DFT results

Crystal	Symmetry	experiment	Theory	Remark	V/N [Å³/atom]
potassium tetrahydroborate	P4₂/nmc, tetragonal	volume = 12.01 Å³/atom (diffraction)	SG4	-	12.0
Ta₂MoCo₅	Pmmm, orthorhombic	-	r²SCAN	-	12.5
LuSc₃HfN₄	Cm, monoclinic	-	GGA-PBEsol	-	13.0
NaZrS₂	R-3m, rhombohedral	-	PET-OMat-S (machine-learned potential)	-	20.1
InGe₃	I4/mmm, tetragonal	-	r2SCAN-L	-	21.3
PtIn₄	P4/nbm, tetragonal	-	PET-OMat-S (machine-learned potential)	-	24.9
In6Ga6As11P	Amm2	-	r2SCANh	-	26.4
LaYSi2O7	C2	-	BEEF-vdW	-	14.1
Hf₂NiAs	P2₁/m, monoclinic	-	GGA-PBEsol	-	16.7
TaNbMo₂As₈	Pm, monoclinic	-	MACE-MPA-0 (machine-learned potential)	-	17.6
Ba₂LaAu	P4mm, tetragonal	-	GGA-PBEsol	-	39.2
Ti8AgAuGa6	I4/mmm	-	SCAN+rVV10	doubtful: the cell may not be fully relaxed	15.4
V₆IrAu	Pm-3, cubic	-	HSE06	-	13.6
In₆AlGaSe₆S₂	P1, triclinic	-	HSE06+D3	-	28.0
IrCu₃Al₆	P3m1, trigonal	-	r²SCAN	-	14.9
La₂Al₂Se	R-3m, rhombohedral	-	GGA-PBEsol	-	25.8